crystal, symmetry, expt., method, mean atomic volume [Å^3/atom]
NaMgSb, P4/nmm, volume = 27.57 Å³/atom (diffraction), r²SCAN, 27
Ba2NiRuO6, Fm-3m, -, r²SCAN, 13